DFT results

MACE-MPA-0 (machine-learned potential) run on silicon(IV) oxide (P6222), +3% biaxial strain in (10-10), no Poisson relaxation (remark: without LO-TO splitting) finished: top optical phonon = 1102 cm⁻¹ [observed: unstrained SiO2 (rutile (stishovite), P42/mnm): highest zone-centre phonon 967 cm⁻¹ (Raman scattering)]
GGA-PBEsol run on In1 N4 Sc2 Y1 (Pmm2) (remark: without LO-TO splitting) finished: top optical phonon = 591 cm⁻¹
GGA-PBEsol run on Al1 B1 N2 (Cm) (remark: without LO-TO splitting) finished: top optical phonon = 1128 cm⁻¹
GGA-PBE run on C40 CrSi2 (P6222), +3% uniaxial strain along [0001] (remark: without LO-TO splitting) finished: top optical phonon = 447 cm⁻¹ [observed: unstrained CrSi2 (P6422): highest zone-centre phonon 456 cm⁻¹ (single crystal, 295 K, circularly polarised Raman)]
MACE-MPA-0+D3(BJ) (machine-learned potential) run on Ag1 Cl2 Li1 (R-3m), uniaxial [0001] strain of -0.5% (remark: without LO-TO splitting) finished: top optical phonon = 290 cm⁻¹
MACE-MPA-0 (machine-learned potential) run on Hg1 Te3 Zn2 (P63mc) (remark: without LO-TO splitting) finished: top optical phonon = 171 cm⁻¹
GGA-PBE run on TiTaAl2 (P4/mmm) (remark: without LO-TO splitting) finished: top optical phonon = 304 cm⁻¹
GGA-PBE run on In1 O3 Sc1 (R32) (remark: without LO-TO splitting) finished: top optical phonon = 591 cm⁻¹